Simulation summary

Measurements on Bi12TiO20 (I23) find a volume of 16.09 Å³/atom (293 K, diffraction). According to RPBE, sillenite Bi$_{12}$TiO$_{20}$ has a volume of 17.7 Å³ per atom. At the HSE level, Cr5Ge3 (I4/mcm) shows a formation energy of -0.07 eV per atom. In the lab, CuGaTe2 (I-42d) shows a = 6.016, c = 11.927 Å (chalcopyrite). At the revTPSS level, chalcopyrite CuGaTe$_{2}$ (No. 122) shows a lattice constant a of 6.015 Å and a lattice constant c of 12.006 Å. When Rb2AgVS4 (Fddd) is measured, the volume is 28.16 Å³/atom (diffraction). At the LDA level, Rb$_{2}$AgVS$_{4}$ (No. 70) shows a volume of 25.4 Å³ per atom.